Simulation summary

We ran r2SCAN on V2CoB3 (Cmcm) and found that its B_0 is 274 GPa.
When Mg2GaNbO6 (R3) is calculated with r2SCAN, the B_0 is 169 GPa.
When HP-Bi2O3 (P31c) is calculated with r2SCAN+rVV10, the B_0 is 52 GPa. In experiments on it, the bulk modulus is 32.8 GPa (equation of state from high-pressure diffraction).
When Ta10Ga5GeC2 (Amm2) is calculated with r2SCAN, the B_0 is 212 GPa.
We ran r2SCAN on MgMnPd (P4/mmm) and found that its B_0 is 79 GPa.
When N-phase sodium niobium oxide is calculated with r2SCAN+rVV10, the B_0 is 126 GPa. In the lab, NaNbO3 (Pbcm) shows a bulk modulus of 157.5 GPa (298 K).
When ZnAuPS4 (I-4) is calculated with r2SCAN+rVV10, the B_0 is 52 GPa.
When Be2PdSe3 (P42/mmc) is calculated with r2SCAN, the B_0 is 83 GPa.
When D019 ZrNi3 (P63/mmc) is calculated with r2SCAN, the B_0 is 188 GPa.
We ran r2SCAN on ZnB2S4 (I-4) and found that its B_0 is 88 GPa.
When Cs3Ag2 (C2/m) is calculated with PBEsol, the B_0 is 6 GPa.
We ran r2SCAN+rVV10 on Ag2CoSnS4 (I-4) and found that its B_0 is 66 GPa.